With r²SCAN+rVV10, we obtain for SnBrF (Pnma, No. 62) a volume per atom of 24.2 Å^3/atom.

With rev-vdW-DF2, we obtain for magnesium indium telluride (I-4, No. 82) a volume per atom of 35.5 Å^3/atom.

With r2SCAN meta-GGA, we obtain for BaGa (Cmcm) a volume per atom of 35.1 Å^3/atom.

With HSE06 hybrid DFT, we obtain for Bi2Si2O7 (C2/m, No. 12) a volume per atom of 13.9 Å^3/atom.

Calculations on AgScS2 (Fd-3m, No. 227) with r2SCAN meta-GGA yield a volume per atom of 19.4 Å^3/atom.

Calculations on CaAuBi (P63mc, No. 186) with r2SCAN meta-GGA yield a volume per atom of 26.2 Å^3/atom. In experiments on CaAuBi (F-43m), the volume is 26.80 Å³/atom (diffraction).

Calculations on lead chlorofluoride (Pnma, No. 62) with HSE06 hybrid DFT yield a volume per atom of 21.6 Å^3/atom. Experiment gives PbClF (P4/nmm) a volume of 20.32 Å³/atom (diffraction).

Calculations on Li3Mg2TaO6 (C2/c, No. 15) (no spin) with r2SCAN meta-GGA yield a volume per atom of 9.2 Å^3/atom.

With r2SCAN meta-GGA, we obtain for FePdH2 (P-4m2, No. 115) a volume per atom of 8.8 Å^3/atom.

Calculations on ScIr3B2 (P6/mmm) with r2SCAN meta-GGA yield a volume per atom of 12.8 Å^3/atom.

With r2SCAN meta-GGA, we obtain for Li2RhSi2 (I4/mmm, No. 139) a volume per atom of 13.6 Å^3/atom.

With r2SCAN meta-GGA, we obtain for ScAuSi (P-6m2, No. 187) a volume per atom of 17.7 Å^3/atom. Experiment gives it a volume of 17.42 Å³/atom (diffraction).